{"formula": "W₂HfCN₂", "sg": "P3m1", "xc": "DFT-r2SCAN", "unit-cell parameter a [Å]": 3.066, "lattice constant c [Å]": 7.952, "mass density [g cm⁻³]": 15.04, "average nearest-neighbor distance [Å]": 2.171, "distance from hafnium to the closest atom in its first coordination shell [Å]": 2.216}
{"formula": "YTlOSe", "sg": "Pmm2", "case": "+1.6% biaxial strain in the (010) plane", "xc": "DFT-PBE", "electron band mass [m_0]": 0.47}
{"formula": "tin", "sg": "Fm3̄m", "xc": "DFT-PBEsol", "volume per atom [Å3/atom]": 26.4, "measured": "Sn (I41/amd): volume 27.05 Å³/atom (diffraction)"}
{"formula": "Sn₃GeO₈", "sg": "Immm", "case": "(100) biaxial strain, ε = +1.5%", "xc": "rigid-ion Morse (force field)", "volume per atom [Å3/atom]": 11.6}
{"formula": "Si₇C", "sg": "P4̄3m", "case": "(001) biaxial strain, ε = -1.5%", "xc": "CHGNet 0.3.0 (machine-learned potential)", "volume per atom [Å3/atom]": 17.1}
{"formula": "LuGa3O6", "sg": "Cm", "case": "-1.2% biaxial strain in the (010) plane", "xc": "DFT-PBE", "maximum first-shell Lu–neighbour separation r_max [Å]": 2.234, "(010) out-of-plane strain [%]": 0.737}
{"formula": "SnSiC₂", "sg": "P4̄m2", "xc": "MACE-MPA-0 (machine-learned potential)", "formation energy [eV/atom]": 0.29}
{"formula": "FeNiRbAs₂", "sg": "I4̄m2", "xc": "DFT-PBEsol", "density of states N(E) averaged over approximately EF ± 0.2 eV [states/eV per atom]": 0.519}
{"formula": "SnSiO₄", "sg": "P2", "case": "(001) biaxial strain, ε = -1%", "xc": "HSE06@PBE", "calculated band-gap energy [eV]": 4.41}
{"formula": "Zn₃Sc₂Sb₄", "sg": "P4̄3m", "case": "at a pressure of 1 GPa", "xc": "DFT-PBEsol", "volume per atom [Å3/atom]": 27.6}
{"formula": "MgSnS₂", "sg": "P4mm", "xc": "rev-vdW-DF2", "calculated direct gap Eg,dir [eV]": 1.183}
{"formula": "Sr₂SO", "sg": "P4/mmm", "xc": "DFT-r2SCAN", "remark": "doubtful", "calculated direct gap Eg,dir [eV]": 2.595}